monoclinic chromium difluoride (CrF2) [P21/c], uniaxial strain ε = +2.25% along [100]
functional: DFT (PBEsol)
volume: 13.1 Å³ per atom
measured: unstrained CrF2 (P21/c): volume = 12.96 Å³/atom (diffraction)

trigonal lanthanum scandate (LaScO3) [P3m1], 4 GPa
functional: r2SCAN meta-GGA
volume: 13.5 Å³ per atom
measured: LaScO3 (Pnma) at ambient pressure: volume = 13.31 Å³/atom (diffraction)

cubic lithium nickel antimonide Li7Ni9Sb8 [Fm-3m]
functional: DFT (PBE)
volume: 16.1 Å³ per atom

orthorhombic In7NP3As3 [Imm2], +0.75% (001) biaxial strain
functional: GFN1-xTB (tight binding)
volume: 25.6 Å³ per atom

wurtzite InN [P63mc], +1% biaxial strain in the (10-10) plane
functional: PBE+D3
volume: 15.9 Å³ per atom
measured: unstrained InN (P63mc): volume = 15.39 Å³/atom (diffraction)

HfZr2CN2 [C2], C2 order with 56% unlike pairs
functional: DFT (PBE)
volume: 12.3 Å³ per atom

kyanite (Al2SiO5) [P-1], at 1.5 GPa
functional: PET-OMAD-S (machine-learned potential)
volume: 9.2 Å³ per atom
measured: Al2SiO5 (P-1) at ambient pressure: volume = 9.13 Å³/atom (diffraction)

Pb2HfSnO6 [P4/mmm], at 5 GPa
functional: DFT (PBEsol)
volume: 13.3 Å³ per atom